According to DFT (PBEsol), GaBPSb (I212121) has a cell volume per atom of 18.6 Å³/atom.

At the HSE06+D3(BJ) level, LuBrI<sub>2</sub> (P2<sub>1</sub>/m) ((010) biaxial strain, ε = -1.5%) shows a cell volume per atom of 33.3 Å³/atom.

According to hybrid DFT (HSE06), V<sub>3</sub>Cr<sub>2</sub>W<sub>7</sub> (Immm) ((100) biaxial strain, ε = +1.2%) has a cell volume per atom of 14.5 Å³/atom.

According to hybrid DFT (HSE06), CsI<sub>2</sub>Cl (R-3m) has a cell volume per atom of 47.3 Å³/atom.

At the PET-MAD-S 1.6 (machine-learned potential) level, baddeleyite TiO<sub>2</sub> shows a cell volume per atom of 9.8 Å³/atom. When it is measured, the volume is 8.68 Å³/atom (diffraction).

At the r2SCAN50 level, Li<sub>2</sub>InAlS<sub>4</sub> (I-42m) shows a cell volume per atom of 20.6 Å³/atom.

According to DFT (PBEsol), CsZnAs (P4/nmm) has a cell volume per atom of 27.2 Å³/atom.

At the HSE06+D3(BJ) level, InGa<sub>3</sub>Bi<sub>4</sub>S<sub>4</sub> (P1) shows a cell volume per atom of 25.8 Å³/atom.

At the PET-OMAD-S (machine-learned potential) level, Cu<sub>2</sub>SnS<sub>3</sub> (Imm2) (pressurized to 12 GPa) shows a cell volume per atom of 17.3 Å³/atom. Measurements on Cu2SnS3 (Cc) at ambient pressure find a volume of 20.06 Å³/atom (293 K, diffraction).

According to DFT (r2SCAN), Cu2CdSiSTeSe2 (Cm) has a cell volume per atom of 22.8 Å³/atom.

According to DFT (PBEsol), Ba<sub>2</sub>HoSbO<sub>6</sub> (Fm-3m) ((001) biaxial strain, ε = -4.5%) (remark: not the ground state) has a cell volume per atom of 13.9 Å³/atom.

At the PET-OMat-S (machine-learned potential) level, Be<sub>5</sub>Se<sub>2</sub>Te<sub>3</sub> (I-4m2) (pressurized to 12 GPa) shows a cell volume per atom of 17.7 Å³/atom.

According to SG4, Fr<sub>2</sub>RbH<sub>3</sub> (I4/mmm) ((100) biaxial strain, ε = -2%) has a cell volume per atom of 29.7 Å³/atom.

According to hybrid DFT (HSE06), Zr<sub>4</sub>PdPt<sub>3</sub>Ge<sub>4</sub> (P-43m) has a cell volume per atom of 19.3 Å³/atom.

According to r2SCAN+D3(BJ), AcAgOSe (P4/nmm) has a cell volume per atom of 21.0 Å³/atom.

According to DFT (r2SCAN), Zn5CdTe5Se (Cm) has a cell volume per atom of 28.6 Å³/atom.

According to DFT (r2SCAN), tetragonal VIr ((100) biaxial strain, ε = -0.5%) has a cell volume per atom of 13.5 Å³/atom. As measured, unstrained VIr (P4/mmm) has a volume of 13.79 Å³/atom (diffraction).

According to r2SCAN+SOC, TiNbNi2Zn2 (P-3m1) (at 5 GPa) has a cell volume per atom of 13.0 Å³/atom.

At the PET-OMAD-S+D3(BJ) (machine-learned potential) level, Bi<sub>2</sub>O<sub>2</sub>S (Pnnm) (pressurized to 8 GPa) shows a cell volume per atom of 15.7 Å³/atom.

According to DFT (PBEsol), CdZn<sub>3</sub>Se<sub>3</sub>Te (P3m1) (uniaxial strain ∥ [11-20]: +0.75%) has a cell volume per atom of 25.1 Å³/atom.

At the PET-OMat-S (machine-learned potential) level, CaMg<sub>2</sub>CdO<sub>4</sub> (Cmmm) ((001) biaxial strain, ε = -3%) shows a cell volume per atom of 11.6 Å³/atom.

According to DFT (PBEsol), Ca2V2O7 (P-1) (+3% uniaxial strain along [010]) has a cell volume per atom of 13.3 Å³/atom.

At the LDA+U level, CdI2-type PtO<sub>2</sub> (remark: doubtful: it relaxed to a cell whose proportions differ from the given one's by over 8%) shows a cell volume per atom of 10.8 Å³/atom.

At the DFT (r2SCAN) level, MgZn<sub>4</sub>Te<sub>3</sub>Se<sub>2</sub> (P1) shows a cell volume per atom of 27.0 Å³/atom.